First-principles data

| formula | symmetry | system | method | mean atomic volume [Å^3/atom] | experiment |
|---|---|---|---|---|---|
| trigonal AlBP2 | P3m1, no. 156 | uniaxially strained by +3% along [1-100] | DFT-PBE | 16.5 | - |
| hexagonal ZnTe | P6_3mc, no. 186 | external pressure of 3 GPa | DFT-PBEsol | 26.5 | ZnTe (P63mc) at ambient pressure: volume 27.59 Å³/atom (diffraction) |
| β-HgS | F-43m | - | WC | 26.0 | volume 25.05 Å³/atom (diffraction) |
| tetragonal SnCu2 | I4/mmm, no. 139 | - | PET-MAD-S 1.6 (machine-learned potential) | 15.6 | - |